Task: estimate the HSE06 result for RbVF3 (Pm-3m).
Answer: largest atomic moment 2.29 μB, magnetisation 0.00 T and lead of parallel spins over the best other order -30 meV per magnetic atom

Task: estimate the HSE06 result for MgLi₂S₂ (P4₂/nmc, tetragonal).
Answer: net magnetic moment 0.0 μB per atom

Task: estimate the PBEsol+DMFT at 600 K result for Mn₂Pr₂O₃Se₂ (I4/mmm, tetragonal) (remark: 4f levels left out).
Answer: magnetic ions' share of the states at the poorer edge of that gap 26 %

Q: What does r2SCAN+rVV10 give for CsVH3 (P4/mmm)?
A: The formation energy is 0.2 eV per atom.

Q: What does HSE06 give for Ta₆Mg₃O₁₁ (P3̄m1, trigonal)?
A: The calculated least direct gap is 1.72 eV.

Q: What does HSE06 give for LiBO₂ (Pca2₁, orthorhombic)?
A: The calculated least direct gap is 10.24 eV, the density is 2.90 g/cm³ and the energy above competing phases is -19 meV/atom.
As measured, LiBO2 (P21/c) has an optical gap of 7.56 eV (vacuum-UV transmission cutoff) and a density of 2.18 g/cm³.

Task: estimate the r2SCAN result for OsCaSiO₅ (C2/c, monoclinic).
Answer: net magnetic moment 0.0 μB per atom

Task: estimate the PBEsol result for V₄NiS₈ (C2/m, monoclinic).
Answer: formation energy -0.9 eV per atom